We ran r²SCAN on orthorhombic caesium lead bromide (+2% uniaxial strain along [100]) and found that its volume is 38.7 Å³ per atom. In experiments on unstrained CsPbBr3 (Pnma), the volume is 39.66 Å³/atom (293 K, diffraction).
We ran optB88-vdW on WOS [P-6m2, no. 187] and found that its volume is 14.8 Å³ per atom.
We ran r²SCAN on Li<sub>2</sub>SnWO<sub>6</sub> [R3, no. 146] and found that its volume is 10.4 Å³ per atom.
When YNbO4 [P-4m2] is calculated with MACE-MPA-0 (machine-learned potential), the volume is 11.8 Å³ per atom. Experimentally, YNbO4 (C2/c) has a volume of 12.22 Å³/atom (diffraction).